Simulation summary

zinc aluminate spinel, ε_[110] = -2.25%, uniaxial
functional: DFT (PBEsol)
lowest optical phonon frequency at Γ (imaginary shown as negative): 185.7 cm^-1

Sc₂NS (P6₃/mmc)
functional: DFT (LDA)
calculated E_gap: 0.0 eV

Mn₂Fe₃ (Fmmm), external pressure of 12 GPa
functional: PET-OMat-S (machine-learned potential)
remark: without LO-TO splitting
highest phonon wavenumber at q = 0 (without LO–TO splitting): 362 cm^-1

YLaSi₂ (Amm2)
functional: PET-OMat-S (machine-learned potential)
remark: without LO-TO splitting
highest phonon wavenumber at q = 0 (without LO–TO splitting): 310 cm^-1

B19 WIr
functional: vdW-DF2
average volume per atom: 16 Å3/atom
lab value: volume = 14.78 Å³/atom (diffraction)

Zn₃WN₄ (I4̄2m)
functional: optB86b-vdW
calculated E_g^dir: 2.284 eV

Cs₂P₂SO₅ (Imm2), +2% (001) biaxial strain
functional: DFT (r2SCAN)
strain-induced change in total energy: 1.858 meV atom⁻¹
average in-plane stress (tensile positive): 0.613 GPa

ScCo2BSi (I4mm)
functional: TM
ΔE_f: -0.7 eV/atom

In₂Ga₃As₅ (Imm2)
functional: DFT (PBEsol)
shear modulus (VRH average): 34.81 GPa
Young's modulus E in the Hill approximation: 88.04 GPa
ν_VRH: 0.265
Vickers hardness predicted by an empirical model: 5.256 GPa
longitudinal wave velocity of the polycrystalline aggregate: 4.466 km/s
transverse sound velocity v_t of the polycrystalline aggregate: 2.526 km/s

scheelite-type BaMoO4 (I41/a), -1.5% biaxial strain in the (001) plane
functional: vdW-DF
average volume per atom: 18 Å3/atom
lab value: unstrained BaMoO4 (I41/a): volume = 16.67 Å³/atom (298 K, diffraction)

NaICl₂ (C2/c)
functional: rMS-RPBEl
average electron effective mass: 1.01 m_e

NbVW (P3̄m1)
functional: SevenNet-0 (machine-learned potential)
lowest optical phonon frequency at Γ (imaginary shown as negative): 75.78 cm^-1

Ca₂MgN₂ (C2/m), -0.5% (001) biaxial strain
functional: r2SCAN+D3(BJ)-ATM
average volume per atom: 17 Å3/atom

ZrGaZn₂ (I4/mmm)
functional: DFT (PBEsol)
average volume per atom: 16 Å3/atom

In₄N₂PSb (P3m1), -1% (0001) biaxial strain
functional: DFT (r2SCAN)
remark: without LO-TO splitting
highest phonon wavenumber at q = 0 (without LO–TO splitting): 507 cm^-1

Zn₂TeSe (P4̄m2)
functional: SOGGA
average volume per atom: 25 Å3/atom

W2Pt (I4/mcm)
functional: DFT (LDA)
remark: doubtful: it includes the strain energy of another functional's geometry
ΔE_f: 0.1 eV/atom

RbLiZnSe₂ (I4̄m2)
functional: r2SCAN+D3(BJ)-ATM
static k value: 9

In₄NP₂As (Pm)
functional: PET-MAD-S 1.6 (machine-learned potential)
shear modulus (VRH average): 32.64 GPa
Young's modulus E in the Hill approximation: 85.20 GPa
ν_VRH: 0.305
Vickers hardness predicted by an empirical model: 4.929 GPa
longitudinal wave velocity of the polycrystalline aggregate: 4.633 km/s
transverse sound velocity v_t of the polycrystalline aggregate: 2.454 km/s

Mg2CdZn3O6 (P3m1)
functional: DFT (LDA)
ΔE_f: -2.0 eV/atom

CaAuRuSi₂ (I4̄m2)
functional: DFT (PBEsol)
compression modulus: 130 GPa

Pt4AgTiCu4 (Pmmm), -4.5% biaxial strain in the (100) plane, other dimensions held
functional: hybrid DFT (HSE06)
near-Fermi-level density of states (DOS, window half-width ≈ 0.2 eV): 0.283 states/eV per atom
strain-induced change in total energy: 81.89 meV atom⁻¹
average in-plane stress (tensile positive): -23.30 GPa

CdSiPBi (I212121), +2.4% uniaxial strain along [010], other dimensions held
functional: DFT (PBEsol)
strain-induced change in total energy: 3.870 meV atom⁻¹
longitudinal stress in uniaxial tension (+) or compression (−): 1.943 GPa

Ti₂ZnAl₃ (Cmmm)
functional: MS-B86bl
remark: doubtful: it includes the strain energy of another functional's geometry
ΔE_f: -0.4 eV/atom

AgLiCdO₂ (P3m1)
functional: WC
remark: doubtful: it includes the strain energy of another functional's geometry
ΔE_f: -0.8 eV/atom

Na₂MgI₄ (I4/mmm)
functional: LAK
ΔE_f: -1.3 eV/atom

Zr2Ti2CoIrSi4 (C222)
functional: DFT (r2SCAN)
ΔE_f: -0.7 eV/atom

silver indium telluride (I4̄2d)
functional: DFT (PBEsol)
ΔE_f: -0.2 eV/atom
lab value: formation enthalpy = -123 kJ/mol

MgBe₄S₂Se₃ (Imm2)
functional: hybrid DFT (HSE06)
calculated E_gap: 3.5 eV

W₄SeTe₇ (Cm), ε_[001] = -1.6%, uniaxial
functional: rVV10
strain-induced change in total energy: 2.542 meV atom⁻¹
longitudinal stress in uniaxial tension (+) or compression (−): -1.981 GPa

A15 V₃Ir (Pm3̄n), +1.2% (111) biaxial strain
functional: hybrid DFT (HSE06)
calculated E_gap: 0.0 eV
lab value: unstrained V3Ir (A15, Pm-3n): band gap = 0 eV (a metal, no gap)

C15 TaV₂, +0.8% (111) biaxial strain
functional: DFT (PBEsol)
lowest optical phonon frequency at Γ (imaginary shown as negative): 153.9 cm^-1